PBEsol run on Al3InP4 [P-43m], +1% biaxial strain in the (001) plane, other dimensions held (remark: without LO-TO splitting) finished: maximum zone-center phonon frequency (no LO-TO splitting) = 412 cm^-1
PBE run on KAuSeO₆ [P312, #149], 8 GPa (remark: without LO-TO splitting) finished: maximum zone-center phonon frequency (no LO-TO splitting) = 684 cm^-1
PET-OMAD-S (machine-learned potential) run on TiO₂ [P3₂21, #154], biaxial ε_∥ = -0.8%, (0001) plane (remark: without LO-TO splitting) finished: maximum zone-center phonon frequency (no LO-TO splitting) = 972 cm^-1 [observed: unstrained TiO2 (rutile, P42/mnm): highest zone-centre phonon 826 cm⁻¹ (Raman-active B2g mode)]
PBE run on cryolite-type Na₃ScCl₆, biaxial ε_∥ = -1.6%, (001) plane (remark: without LO-TO splitting) finished: maximum zone-center phonon frequency (no LO-TO splitting) = 312 cm^-1
PET-OMAD-S (machine-learned potential) run on rock-salt TaC [Fm-3m], -2.4% biaxial strain in the (001) plane, other dimensions held (remark: without LO-TO splitting) finished: maximum zone-center phonon frequency (no LO-TO splitting) = 647 cm^-1
Stillinger-Weber (force field) run on Cd₂Zn₃SeTe₄ [R3m, #160] (remark: without LO-TO splitting) finished: maximum zone-center phonon frequency (no LO-TO splitting) = 275 cm^-1
SevenNet-l3i5 (machine-learned potential) run on In₂PSb [P3m1, #156], +0.5% strain applied along the [0001] axis (remark: without LO-TO splitting) finished: maximum zone-center phonon frequency (no LO-TO splitting) = 298 cm^-1
r²SCAN run on InAlPSb [R3m], -2% biaxial strain in the (0001) plane (remark: without LO-TO splitting) finished: maximum zone-center phonon frequency (no LO-TO splitting) = 421 cm^-1
PET-OMat-S (machine-learned potential) run on Na2BaNCl [P4/mmm] (remark: without LO-TO splitting) finished: maximum zone-center phonon frequency (no LO-TO splitting) = 360 cm^-1
LDA run on rhombohedral LaAlO₃ [R3̄c, #167], biaxial ε_∥ = +3%, (112̄0) plane (remark: without LO-TO splitting) finished: maximum zone-center phonon frequency (no LO-TO splitting) = 727 cm^-1
MACE-MPA-0 (machine-learned potential) run on SiGe [Ama2, #40], +1% strain applied along the [010] axis (remark: without LO-TO splitting) finished: maximum zone-center phonon frequency (no LO-TO splitting) = 394 cm^-1 [observed: Si0.5Ge0.5 (diamond-type random alloy, Fd-3m): highest zone-centre phonon 490 cm⁻¹ (film, 300 K, Raman scattering)]
PBE run on Sn3SiO8 [C2/m] (remark: without LO-TO splitting) finished: maximum zone-center phonon frequency (no LO-TO splitting) = 749 cm^-1
PBE run on InGaAs₂ [P3m1, #156] (remark: without LO-TO splitting) finished: maximum zone-center phonon frequency (no LO-TO splitting) = 233 cm^-1
PBEsol run on SnSi₃C₄ [P4̄3m, #215], -3.6% strain along [111], no Poisson relaxation (remark: without LO-TO splitting) finished: maximum zone-center phonon frequency (no LO-TO splitting) = 818 cm^-1
PBE+D3(BJ) run on orthorhombic SiS₂, 2 GPa (remark: without LO-TO splitting) finished: maximum zone-center phonon frequency (no LO-TO splitting) = 621 cm^-1 [observed: SiS2 (bulk chain structure of edge-sharing tetrahedra, Ibam) at ambient pressure: highest zone-centre phonon 630 cm⁻¹ (Raman)]
rev-vdW-DF2 run on 1T-TiSe2 [P-3m1], +1.6% biaxial strain in the (0001) plane (remark: without LO-TO splitting) finished: maximum zone-center phonon frequency (no LO-TO splitting) = 287 cm^-1
LDA run on Sn2ZnO3 [Cmme] (remark: without LO-TO splitting) finished: maximum zone-center phonon frequency (no LO-TO splitting) = 566 cm^-1
PET-OMat-S+D3(BJ) (machine-learned potential) run on WZ InP (remark: without LO-TO splitting) finished: maximum zone-center phonon frequency (no LO-TO splitting) = 327 cm^-1 [observed: InP (zincblende, F-43m): highest zone-centre phonon 308.2 cm⁻¹ (4.2 K, quoted from earlier work)]
PBE+D3(BJ) run on 2H-SnS2 [P-3m1], +1.5% shear strain between [11-20] and [1-100] (remark: without LO-TO splitting) finished: maximum zone-center phonon frequency (no LO-TO splitting) = 335 cm^-1 [observed: unstrained SnS2 (P-3m1): highest zone-centre phonon 339 cm⁻¹ (single crystal, room-temperature far-infrared reflectivity)]
PBEsol run on CsSr₂AsCl₂ [P6̄m2, #187], +1.5% [0001]/[11̄00] shear strain (remark: without LO-TO splitting) finished: maximum zone-center phonon frequency (no LO-TO splitting) = 184 cm^-1
PBEsol run on Ce₂YO₃ [P3̄m1, #164] (remark: without LO-TO splitting) finished: maximum zone-center phonon frequency (no LO-TO splitting) = 408 cm^-1
PBEsol run on ZrTiN₂ [P4/mmm, #123], biaxial ε_∥ = -1.6%, (001) plane (remark: without LO-TO splitting) finished: maximum zone-center phonon frequency (no LO-TO splitting) = 629 cm^-1
PBE+D3 run on ZnTe [P6222] (remark: doubtful: the result may have an error that comes from the set-up or the analysis; without LO-TO splitting) finished: maximum zone-center phonon frequency (no LO-TO splitting) = 226 cm^-1 [observed: ZnTe (F-43m): highest zone-centre phonon 176.8 cm⁻¹ (inelastic neutron scattering at room temperature)]
PET-OMat-S (machine-learned potential) run on MnFe₃ [C2/m, #12] (remark: without LO-TO splitting) finished: maximum zone-center phonon frequency (no LO-TO splitting) = 249 cm^-1